Computed values

tetragonal ScAlSn (space group I4/mmm) by GGA-PBEsol => volume 21 Å³ per atom
trigonal V2Os (space group P-3m1), on the lattice of Nb2Os by SevenNet-l3i5 (machine-learned potential) (remark: without LO-TO splitting) => highest zone-center phonon 152 cm⁻¹
rhombohedral Cu2TeBr6 (space group R-3), -2.4% uniaxial strain along [1-100] by rVV10 => energy relative to the unstrained cell 1.690 meV/atom, uniaxial stress, positive in tension -0.816 GPa
cubic ordered PtAl0.25Ga0.75Ge (space group P-43m), +2% uniaxial strain along [001], other dimensions held by CHGNet 0.3.0 (machine-learned potential) => lowest optical phonon at the zone centre (negative if imaginary) -32.99 cm⁻¹
SnPb2SiO8 (space group P2/m) by SCAN (remark: doubtful: it includes the strain energy of another functional's geometry) => formation energy -1.5 eV per atom
Y3TeS2 (space group P-3m1) by r2SCAN meta-GGA => phonon-limited resistivity at 300 K 89 μΩ cm
HfTaV2C4 (space group Cmmm) by r2SCAN+SOC => density of states within about 0.2 eV of the Fermi level 0.488 states/eV per atom
monoclinic AsS (space group C2/m) by HSE06+D3(BJ) (remark: doubtful) => calculated band gap 0.3 eV; vs lab value: AsS (P21/c): band gap = 2.4 eV (single crystal, photoconductivity threshold)